Computed values

Formula & Symmetry & System & Method & Remark & Result & measured \\
\hline
TaNi & P4/nmm & at the lattice parameters of TaPd & r2SCAN meta-GGA & - & calculated band gap 0.00 eV & - \\
Rb3Br2Cl & Cmcm & - & r2SCAN meta-GGA & - & calculated band gap 4.95 eV & - \\
W4Cr & I4/m & - & SevenNet-l3i5 (machine-learned potential) & - & shear modulus (Hill average) 63.22 GPa; Young's modulus (Hill average) 175.9 GPa; elastic constant C11 358.6 GPa; elastic constant C12 220.6 GPa; elastic constant C13 235.7 GPa; elastic constant C33 327.7 GPa & - \\
Zr2GaS4 & P2/m & - & SG4 & - & volume 22.5 Å³/atom & - \\
ordered Ba0.25Sr0.75GaSi & P-6m2 & - & HSE06 hybrid DFT & - & formation energy -0.48 eV/atom & - \\
cubic BP & - & -1.2% isotropic strain within the (111) plane & PET-MAD-S 1.6 (machine-learned potential) & - & energy relative to the unstrained cell 4.722 meV/atom; mean in-plane stress, positive in tension -5.601 GPa & - \\
Fe7Al2 & P-3m1 & - & OFR2 & - & density of states within about 0.2 eV of the Fermi level 0.703 states/eV per atom; spin polarisation near the Fermi level -17.57 %; largest spin moment on one atom 2.358 μB & - \\
As2SSe2 & R-3m & -3% isotropic strain within the (0001) plane & r²SCAN+D3(BJ) & - & lattice constant a 3.598 Å; lattice constant c 28.40 Å; density 5.316 g/cm³; mean distance to the nearest neighbour 2.587 Å; shortest distance from Se to its first shell of neighbours 2.567 Å; longest distance from Se to its first shell of neighbours 2.567 Å & - \\
rhombohedral BaTiO3 & R3m & +3% isotropic strain within the (10-10) plane & mBEEF & - & volume 13.7 Å³/atom & unstrained BaTiO3 (R3m): volume = 12.85 Å³/atom (diffraction) \\
ZnTl2SnSb4 & I-42m & - & MACE-MPA-0 (machine-learned potential) & without LO-TO splitting & highest zone-center phonon 164 cm-1 & - \\
Sc3Ag2Zn & P4/mmm & at the lattice parameters of Sc3Cu2Zn & DFT (PBEsol) & - & lowest optical phonon at the zone centre (negative if imaginary) 94.12 cm⁻¹ & - \\
LiZnSbO4 & I-4 & - & DFT (PBEsol) & doubtful: two programs disagree under PBEsol & mean lattice thermal conductivity at 300 K 6.757 W/(m K); lattice thermal conductivity across the c axis at 300 K 4.687 W/(m K); lattice thermal conductivity along the c axis at 300 K 10.90 W/(m K); mean lattice thermal conductivity at 300 K with a single isotope of each element 6.813 W/(m K) & - \\
ordered Ba0.5Sr0.5AgAs & P-3m1 & - & r2SCAN meta-GGA & - & bulk modulus 53 GPa & - \\
B4PN3 & Imm2 & - & r²SCAN+rVV10 & doubtful: the cell and its end members may not have kept one structure & energy of mixing from BN and BP in the Fmm2 structure 314.3 meV/atom & - \\
TaNbN & P-3m1 & - & DFT (PBEsol) & without LO-TO splitting & highest zone-center phonon 579 cm-1 & - \\
AgCuAl2 & Pmmm & - & DFT (PBEsol) & - & bulk modulus 110 GPa & - \\
IrGa & Pnma & - & HISS & - & volume 14.6 Å³/atom & IrGa (Pm-3m): volume = 13.55 Å³/atom (diffraction) \\
CsAgPo & P4/nmm & - & rSCAN & - & formation energy -0.58 eV/atom & - \\
MgVAsO2F8 & Cm & - & PET-OMat-S+D3(BJ) (machine-learned potential) & - & volume 14.5 Å³/atom & - \\
NaCd2AlS4 & I-42m & - & r2SCAN meta-GGA & - & formation energy -1.13 eV/atom & - \\
BaSr2LaO4 & Cm & - & DFT (PBEsol) & - & longitudinal speed of sound in a polycrystal 5.258 km/s; transverse speed of sound in a polycrystal 2.977 km/s; elastic Debye temperature 379.3 K & - \\
CoPS & Pmn2_1 & ε_[100] = +1%, uniaxial & revTPSS & - & volume 13.3 Å³/atom & - \\
InAlTe3 & P2_1/m & - & DFT-LDA & - & volume 32.8 Å³/atom & - \\
Mo3SnS7Te & P3m1 & - & optB88-vdW & doubtful: it includes the strain energy of another functional's geometry & formation energy -0.66 eV/atom & - \\
RbCa2Cl5 & Immm & strained +2.4% in shear between [010] and [100] & DFT (PBEsol) & - & energy relative to the unstrained cell 0.361 meV/atom; shear stress 0.184 GPa & - \\
ZrTiCuIn & P4mm & - & HSE06 hybrid DFT & - & calculated band gap 0.00 eV & - \\
GeSi5C5Sn & P3m1 & - & DFT (PBEsol) & - & lowest optical phonon at the zone centre (negative if imaginary) 64.53 cm⁻¹ & - \\
Cd4HgSSe4 & R3m & - & r²SCAN+D4+SOC & - & volume 27.9 Å³/atom & - \\
MgYGaO4 & Imma & - & HISS & - & calculated band gap 5.35 eV & - \\
In4GaAsBi4 & Imm2 & - & r2SCAN meta-GGA & - & volume 35.1 Å³/atom & - \\
TaMn3Ge2C2 & P3m1 & - & AM05 & - & density of states within about 0.2 eV of the Fermi level 0.479 states/eV per atom; spin polarisation near the Fermi level -23.76 %; largest spin moment on one atom 2.002 μB & - \\
ordered Na0.75Li0.25CuS & C2/m & - & HSE06 hybrid DFT & - & volume 17.3 Å³/atom & - \\